Simulation summary

When Pt6Te3Se (space group R3) is calculated with MACE-MPA-0 (machine-learned potential), the volume is 20.9 Å³ per atom.
When Cu2InAlS3Se (space group P1) is calculated with hybrid DFT (HSE06), the volume is 20.8 Å³ per atom.
When AgHg2InTe3Se (space group Cm) is calculated with MS0, the volume is 32.5 Å³ per atom.
When In2Se (space group R-3m) is calculated with SOGGA, the volume is 25.5 Å³ per atom.
We ran DFT (LDA) on RuAuSn4 (space group P4/mmm) and found that its volume is 22.4 Å³ per atom.
When La2S2Te (space group Immm) is calculated with hybrid DFT (HSE06), the volume is 35.9 Å³ per atom.
Experiment gives unstrained TiRu (Pm-3m) a volume of 14.47 Å³/atom (diffraction). When B2 TiRu (uniaxial strain ∥ [111]: -1.5%) is calculated with r2SCAN+SOC, the volume is 14.3 Å³ per atom.
When TiF (space group R-3m) is calculated with r2SCAN+D3(BJ)-ATM, the volume is 13.0 Å³ per atom.
As measured, unstrained Cu3PS4 (Pmn21) has a volume of 17.52 Å³/atom (diffraction). When enargite-type Cu3PS4 (+1.6% (001) biaxial strain) is calculated with DFT (r2SCAN), the volume is 17.5 Å³ per atom.
We ran rMS-RPBEl on Ga2NAs (space group P3m1) (-0.5% (0001) biaxial strain) and found that its volume is 17.0 Å³ per atom.
When In2PbI6 (space group R3) is calculated with PET-MAD-S 1.6 (machine-learned potential), the volume is 42.6 Å³ per atom.
We ran PET-MAD-S 1.6 (machine-learned potential) on Sr3PbTe4 (space group Pmmm) and found that its volume is 36.8 Å³ per atom.
We ran SevenNet-l3i5+D3(BJ) (machine-learned potential) on stannite Cu2CdSiTe4 (space group I-42m) and found that its volume is 27.4 Å³ per atom.
When CsInSe2 (space group C2/c) is calculated with DFT (r2SCAN), the volume is 38.5 Å³ per atom.
We ran DFT (PBEsol) on Sn2S5 (space group C2/m) and found that its volume is 24.9 Å³ per atom.
We ran hybrid DFT (HSE06) on Ta5NbSi4 (space group P4/m) and found that its volume is 15.6 Å³ per atom.
When wurtzite SiGe (P = 4 GPa) is calculated with DFT (PBEsol), the volume is 20.3 Å³ per atom.
We ran DFT (PBEsol) on YCuAu2 (space group I4/mmm) and found that its volume is 18.4 Å³ per atom.
We ran DFT (LDA) on Ta2Nb3VC3 (space group P3m1) and found that its volume is 13.0 Å³ per atom.
We ran DFT (r2SCAN) on Cu2PbGeCl6 (space group R-3) and found that its volume is 25.6 Å³ per atom.
When SrCaCd4O6 (space group C2) is calculated with MACE-MPA-0+D3(BJ) (machine-learned potential), the volume is 13.9 Å³ per atom.
We ran DFT (r2SCAN) on AgCu2Sn2 (space group P-6m2) and found that its volume is 19.4 Å³ per atom.
In the lab, RbScO2 (P63/mmc) at ambient pressure shows a volume of 14.63 Å³/atom (diffraction). We ran BEEF-vdW on RbScO2 (space group P6_3/mmc) (P = 3 GPa) and found that its volume is 14.8 Å³ per atom.
As measured, KInS2 (C2/c) has a volume of 27.91 Å³/atom (diffraction). We ran DFT (r2SCAN) on TlSe-type KInS2 and found that its volume is 25.6 Å³ per atom.